Computed values

- HfZrS4 (Cmmm): HSE06@PBE calculated band gap 1.2 eV
- Cs$_{2}$AgAsBr$_{6}$ (P4/mmm, #123): DFT (PBE) calculated band gap 0.0 eV
- AuGa$_{3}$ (Amm2, #38): optB86b-vdW calculated band gap 0.0 eV
- LiBiCl$_{6}$ (R-3, #148), -1% [0001] uniaxial strain: DFT (PBE) calculated band gap 0.7 eV
- LiOH (R3m, #160): DFT-LDA calculated band gap 4.7 eV
- WMoO$_{2}$S$_{2}$ (P-6m2, #187), under an applied pressure of 6 GPa: DFT-LDA calculated band gap 0.0 eV
- BiSbS$_{3}$ (Cm, #8): DFT-LDA calculated band gap 0.5 eV
- ZrSn$_{3}$O$_{8}$ (Fmm2, #42), under an applied pressure of 3 GPa: HSE06@PBE calculated band gap 4.7 eV
- hexagonal ZnTe (P6$_{3}$mc, #186), under an applied pressure of 4 GPa: SCAN calculated band gap 1.9 eV; vs experimental value: ZnTe (P63mc): band gap = 2.3 eV (nanostructure, micro-photoluminescence of single nanowires at room temperature)
- GeSb2Se2Te2, sheet, +2.4% biaxial strain in its plane: HSE06@PBE calculated band gap 0.7 eV
- Na2KIrF6 (Fm-3m), on the lattice of Na2KAlF6: PBE+U calculated band gap 1.4 eV
- IrHf2NbO8 (Cmm2), +2.4% uniaxial strain along [100]: MS2 calculated band gap 0.6 eV
- perovskite BaSnO$_{3}$, relaxed from R3m: DFT (PBEsol) calculated band gap 0.7 eV; vs experimental value: band gap = 3.1 eV (perovskite)
- ZrTaN$_{2}$ (P-6m2, #187), -2.25% [11-20] uniaxial strain: PW91 calculated band gap 0.0 eV
- TaSnS$_{2}$Se$_{2}$ (C2/m, #12): PBE+D3(BJ) calculated band gap 0.0 eV
- Fe3CoNi8 (P2/m), +3% biaxial strain in the (010) plane: r2SCAN meta-GGA calculated band gap 0.0 eV
- Ca$_{4}$PI$_{5}$ (I4/mmm, #139): HSE06@PBE calculated band gap 3.0 eV
- HfSSe (P3m1, #156): HSE06 hybrid DFT calculated band gap 1.2 eV
- Cd$_{2}$SeTe (R3m, #160), under biaxial strain of -1% in the (0001) plane: HSE06@PBE calculated band gap 0.8 eV
- PbSi$_{3}$C$_{2}$Ge$_{2}$ (Cmm2, #35), -1% [001] uniaxial strain: r2SCAN meta-GGA calculated band gap 0.0 eV
- Ga3B3N5As (P3m1), +1.5% biaxial strain in the (0001) plane: rev-vdW-DF2 calculated band gap 0.0 eV
- CaCdPCl (Pmm2, #25): r2SCAN meta-GGA (remark: doubtful: the gap is so narrow that the bands may be crossed or inverted) calculated band gap 0.1 eV
- CsHClF (Ima2): DFT-LDA calculated band gap 4.9 eV
- Al$_{6}$P$_{5}$As (P3m1, #156): GW (G0W0 from PBE) calculated band gap 2.0 eV
- ZnSnSb2 (I-42d), +2.4% biaxial strain in the (001) plane: r2SCAN meta-GGA calculated band gap 0.0 eV; vs experimental value: unstrained ZnSnSb2 (chalcopyrite, I-42d): band gap = 0.4 eV (298 K)
- Ga$_{2}$ScAlO$_{6}$ (P4/mmm, #123): WC calculated band gap 0.0 eV
- Li$_{2}$SbNbO$_{6}$ (R-3, #148), -1% [11-20] uniaxial strain: HSE06@PBE calculated band gap 4.7 eV
- K$_{2}$InGaCl$_{6}$ (Fm-3m, #225), in the K$_{2}$AuGaCl$_{6}$ lattice: DFT-LDA calculated band gap 0.0 eV
- CdBi2O6 (P42/mnm): DFT (PBEsol) calculated band gap 0.0 eV
- WTeO3Se3 (Cmm2), at 1 GPa: DFT-LDA calculated band gap 0.0 eV
- Hf$_{3}$Nb$_{5}$C$_{2}$N$_{6}$ (Amm2, #38), +2% (001) biaxial strain, out-of-plane dimension fixed: r2SCAN meta-GGA calculated band gap 0.0 eV
- PtReSe$_{4}$ (P3m1, #156), under an applied pressure of 0.5 GPa: DFT-LDA calculated band gap 0.0 eV